Calculations on orthorhombic lanthanum gallium oxide (Pnma) (-1.5% biaxial strain parallel to (001)) with DFT (r2SCAN) (remark: without LO-TO splitting) yield a highest zone-center phonon of 734 cm-1.

With DFT (PBEsol), we obtain for MgZn₂S₃ (P3m1) ((0001) plane strained biaxially by +1%, remaining dimensions unchanged) (remark: without LO-TO splitting) a highest zone-center phonon of 370 cm-1.

Calculations on BaSnSeO6 (P312) with DFT (PBEsol) (remark: without LO-TO splitting) yield a highest zone-center phonon of 654 cm-1.

Calculations on ZnSiSe₃ (R3̄) with DFT (PBEsol) (remark: without LO-TO splitting) yield a highest zone-center phonon of 414 cm-1.

Calculations on CaLa₂Ga (P4mm) with DFT (PBEsol) (remark: without LO-TO splitting) yield a highest zone-center phonon of 160 cm-1.

With PET-OMAD-S (machine-learned potential), we obtain for Si₅C (P6̄m2) (-3% strain applied along the [11̄00] axis) (remark: without LO-TO splitting) a highest zone-center phonon of 725 cm-1.

Calculations on In₆NP₄As (P3m1) (at p = 0.5 GPa) with DFT (r2SCAN) (remark: without LO-TO splitting) yield a highest zone-center phonon of 505 cm-1.

Calculations on Ti₃C₂N (P3̄m1) (+1.6% strain applied along the [11̄00] axis) with DFT (r2SCAN) (remark: without LO-TO splitting) yield a highest zone-center phonon of 696 cm-1.

Calculations on GdScCu₂O₂Te₂ (P4mm) with hybrid DFT (HSE06) (remark: without LO-TO splitting) yield a highest zone-center phonon of 490 cm-1.

Calculations on MgVI4 (R-3m) with r2SCAN+D3(BJ) (remark: without LO-TO splitting) yield a highest zone-center phonon of 284 cm-1.

Calculations on Hg₄CdSe₄Te (Imm2) with MACE-MPA-0 (machine-learned potential) (remark: without LO-TO splitting) yield a highest zone-center phonon of 163 cm-1.

Calculations on Pd4Se (P-421c) with DFT (r2SCAN) (remark: without LO-TO splitting) yield a highest zone-center phonon of 218 cm-1.

Calculations on RbScTe2 (R-3m) with DFT (LDA) (remark: without LO-TO splitting) yield a highest zone-center phonon of 240 cm-1.

Calculations on Sb₄Se₃ (Pnma) (at p = 1 GPa) with r2SCAN+D3(BJ) (remark: without LO-TO splitting) yield a highest zone-center phonon of 221 cm-1.

With DFT (PBEsol), we obtain for Rb2NaIrCl6 (I4/m) (remark: without LO-TO splitting) a highest zone-center phonon of 339 cm-1.

With DFT (PBEsol), we obtain for Nb4Rh4Sn3Sb (P-43m) (remark: without LO-TO splitting) a highest zone-center phonon of 227 cm-1.

With DFT (PBEsol), we obtain for LiAgIn₂S₄ (I4̄) (with the lattice vectors of LiAgGa₂S₄) (remark: without LO-TO splitting) a highest zone-center phonon of 499 cm-1.

With HSE06+D3(BJ), we obtain for SnO₂ (stannic oxide) (P3̄m1) (remark: without LO-TO splitting) a highest zone-center phonon of 541 cm-1. When SnO2 (rutile, P42/mnm) is measured, the highest zone-centre phonon is 779.2 cm⁻¹ (powder, Raman).

Calculations on cubic boron monophosphide (-3.6% strain applied along the [001] axis) with DFT (PBEsol) (remark: without LO-TO splitting) yield a highest zone-center phonon of 827 cm-1. Experiment gives unstrained BP (zinc blende, F-43m) a highest zone-centre phonon of 794 cm⁻¹ (300 K, Raman scattering).

Calculations on CGe₈Si₃ (P3m1) with GFN1-xTB (tight binding) (remark: without LO-TO splitting) yield a highest zone-center phonon of 518 cm-1.

With MACE-MPA-0 (machine-learned potential), we obtain for RuAuZnSn (F-43m) (remark: without LO-TO splitting) a highest zone-center phonon of 152 cm-1.

With SevenNet-0 (machine-learned potential), we obtain for Hf₂ZrRh (P4/mmm) (remark: without LO-TO splitting) a highest zone-center phonon of 98 cm-1.

With DFT (PBEsol), we obtain for Cs₂MgH₄ (I4/mmm) (+1.6% strain along the [100] axis, no transverse cell relaxation) (remark: without LO-TO splitting) a highest zone-center phonon of 1030 cm-1.

With vdW-DF-cx, we obtain for BN (boron nitride) (P6̄m2) (+1.5% strain along the [0001] axis, no transverse cell relaxation) (remark: without LO-TO splitting) a highest zone-center phonon of 1386 cm-1. Experiment gives unstrained BN (hexagonal, AA' stacking, P63/mmc) a highest zone-centre phonon of 1366 cm⁻¹ (Raman spectroscopy).